Calculated properties

r²SCAN run on Y4SnGe3O14 (R-3m) finished: m*_DOS,e = 0.35 m₀, m*_e along the lightest axis = 0.35 m₀, largest principal value of the conduction-band effective mass tensor = 0.38 m₀, vertical energy gap from the conduction band edge to the next band up = 1.37 eV, hole density-of-states effective mass = 6.93 m₀, m_h* along the lightest direction = 1.34 m₀
r²SCAN run on rock-salt BaO (Fm-3m) finished: hole effective mass in the heaviest direction = 1.035 m₀, energy separation to the next band at the valence band maximum = 0.24 eV
r²SCAN, of the electrons alone, at long wavelengths run on CsCu2ICl2 (P2_1/m) finished: birefringence magnitude = 0.093, refractive index n = 1.902
LDA run on MgBeCl4 (I-4) finished: attenuation length at a wavelength of 30.4 nm from time-dependent DFT = 386.7 nm, attenuation length at a wavelength of 58.4 nm from time-dependent DFT = 12.7 nm, TD-DFT reflectivity R at λ = 30.4 nm = 0.25 %, TD-DFT reflectivity R at λ = 58.4 nm = 7.6 %, ratio of the absorption depth at 30.4 nm to that at 58.4 nm = 30.4
r²SCAN run on LiPt2Al (I4/mmm) finished: magnetic moment = 0.0 μB per atom
r²SCAN+rVV10, from the optical spectrum run on SrAg2Sn2 (I4/mmm) finished: plasma frequency of the conduction electrons = 5.46 eV
r²SCAN+rVV10 run on NiAs-type TiS finished: volume = 15 Å³/atom; vs measured: volume = 15.18 Å³/atom (diffraction)
r²SCAN+rVV10 run on HfTe (P-6m2) finished: E_f = -0.8 eV atom⁻¹
r²SCAN run on MnCoAl2 (P4/mmm) finished: E_f = -0.4 eV atom⁻¹
optB86b-vdW run on Ca2In3I7 (Immm) finished: mass density = 4.43 g/cc, energy relative to competing phases = 97 meV per atom
r²SCAN run on YInP2Se6 (P21) finished: static dielectric constant κ = 16
r²SCAN run on Ge2SiC3 (Cmc2_1) finished: volume = 11 Å³/atom
r²SCAN run on Sn3TaS2 (R3m), wavelength: 633, thickness: 10 finished: smallest principal value of ħω_p = 2.89 eV, reflectivity R(λ = 633 nm) = 77 %, plasmonic quality factor −ε_1/ε_2 at 633 nm = 0.69, CIE L* = 88, a* value = 2, b* color value (+ yellow, − blue) = 6
optB86b-vdW run on Sr(OH)2 (Pnma) finished: E_f = -1.9 eV atom⁻¹; vs measured: formation enthalpy = -968.9 kJ/mol (298 K)
r²SCAN+rVV10 run on UNbVO8 (P-1) finished: mass density = 5.78 g/cc, energy relative to competing phases = 53 meV per atom, cohesive energy = 6.55 eV atom⁻¹
r²SCAN+rVV10 run on Pb2BiCl (P63/mmc) finished: volume = 32 Å³/atom
r²SCAN+rVV10, calibrated run on Li2SnF4 (C2/m) finished: isomer shift δ(¹¹⁹Sn) = 1.78 mm/s
AMSET (r²SCAN's bands fitted to HSE06's, with spin-orbit coupling) run on Be4WO7 (F-43m) finished: hole mobility at 300 K (AMSET) = 14 cm²/(V s), AMSET thermopower at 300 K for 10¹⁹ cm⁻³ hole doping = 490 μV K⁻¹, σ (p = 10¹⁹ cm⁻³, 300 K, AMSET) = 17 S/cm, hole drift mobility along the second-best axis at T = 300 K from AMSET = 14 cm²/(V s), μ_p from AMSET at 300 K and 10¹⁹ holes/cm³ = 10 cm²/(V s), Fröhlich scattering fraction for holes in the impurity-free crystal at 300 K = 92 %
r²SCAN run on NaH (P6_3/mmc) finished: theoretical minimum vertical gap between the valence and conduction bands = 4.82 eV
GGA-PBE run on Na2MgIn3 (P4/mmm) finished: E_f = -0.1 eV atom⁻¹
r²SCAN+D4 run on YPtN (F-43m) finished: mass density = 10.54 g/cc, energy relative to competing phases = 841 meV per atom, DOS at E_F = 0.24 per eV per atom
r²SCAN run on ZrZnGaAl (I4/mmm) finished: E_f = -0.5 eV atom⁻¹
PBE0 with 20% exact exchange run on Mg2ZnWN4 (Pmn2_1), share: 20 finished: band gap calculated using PBE0 with 20% Hartree–Fock exchange = 4.69 eV
r²SCAN run on Li2Zn3Ga (P6_3/mmc) finished: width of the spectral range with hyperbolic behavior = 0.00 eV, chroma C* = 4, CIE L* = 88, a* value = -4, b* color value (+ yellow, − blue) = 2, smallest principal value of ħω_p = 5.10 eV